PET-MAD-S 1.6 (machine-learned potential) gives L12 Ag₃In a lowest q = 0 optical phonon frequency ν_opt (minus sign if imaginary) of 92.61 cm⁻¹.
PBEsol predicts that Al₃NPAs (Imm2) has a volume of 17 A^3/atom.
r²SCAN predicts that BaMgAg₂V₂O₈ (P3̄) has a formation energy per atom of -2.4 eV per atom.
PBEsol gives MgSc₂SiO₆ (I4/m) (remark: doubtful) a harmonic average of the effective mass of holes over crystal directions of 5.946 m_0.
PET-OMAD-S (machine-learned potential) gives EuGe2-type calcium disilicide a Hill shear modulus of 26.81 GPa, an E_Hill of 69.61 GPa, an elastic stiffness coefficient c11 of 121.7 GPa, an elastic stiffness coefficient c12 of 59.27 GPa, an elastic stiffness coefficient c13 of 39.45 GPa and an elastic stiffness coefficient c33 of 54.63 GPa.
Experiment gives ZrTi2O (Cmmm) a volume of 15.04 Å³/atom (diffraction). SevenNet-l3i5 (machine-learned potential) gives ZrTi₂O (Imma) (remark: doubtful: the cells may differ in a second way, such as a distortion that only some of them made, so their differences needn't come from the stated change) a volume of 16 A^3/atom.
LDA predicts that ordered CaS₀.₇₅Se₀.₂₅ (P4/mmm) (pressure: 1.5 GPa) has a volume of 22 A^3/atom.
LDA gives Zn4OTeS2 (P-42m) (remark: doubtful: it includes the strain energy of another functional's geometry) a formation energy per atom of -0.8 eV per atom.
r²SCAN predicts that ordered Ga₀.₂Al₀.₈P₀.₄As₀.₆ (Imm2) has a lowest q = 0 optical phonon frequency ν_opt (minus sign if imaginary) of 74.97 cm⁻¹.
rVV10 predicts that ordered HfTe₀.₅Se₀.₅ (Imma) has a formation energy per atom of -0.8 eV per atom.
PET-MAD-S 1.6 (machine-learned potential) gives SrPb₄Se₅ (Immm) a lowest q = 0 optical phonon frequency ν_opt (minus sign if imaginary) of 34.60 cm⁻¹.
TASK gives CuInAl3GaO8 (R3m) (-1.5% biaxial strain in the (0001) plane, other dimensions held) a theoretical direct gap E_g,dir of 0.769 eV.
HSE06 predicts that Ba₂SrSb₂ (P3̄m1) (in the unit cell of Ba₂SrBi₂) has a theoretical direct gap E_g,dir of 0.984 eV.
MS0 gives AgHg₂AlSe₃S (Cm) (remark: doubtful: it includes the strain energy of another functional's geometry) a formation energy per atom of -0.5 eV per atom.
PBEsol predicts that BaAg2HfSeS3 (P1) has a harmonic average of the effective mass of holes over crystal directions of 0.343 m_0, a Hill shear modulus of 11.52 GPa, an E_Hill of 31.40 GPa, a largest normal-mode wavenumber at the simulation cell's Brillouin-zone center of 351.8 cm⁻¹, an energy relative to the composition-weighted average of BaAg₂HfSe₄ and BaAg₂HfS₄ in their I222 forms of 1.903 meV per atom and a Poisson's ratio ν_H in the Hill approximation of 0.363.
PBEsol predicts that CaRhNiGa₂ (I4̄m2) has a Poisson's ratio ν_H in the Hill approximation of 0.325, a longitudinal sound velocity v_l (polycrystalline) of 4.713 km s⁻¹, a transverse wave speed c_T in a polycrystalline solid of 2.400 km s⁻¹ and a θ_D^el of 311.6 K.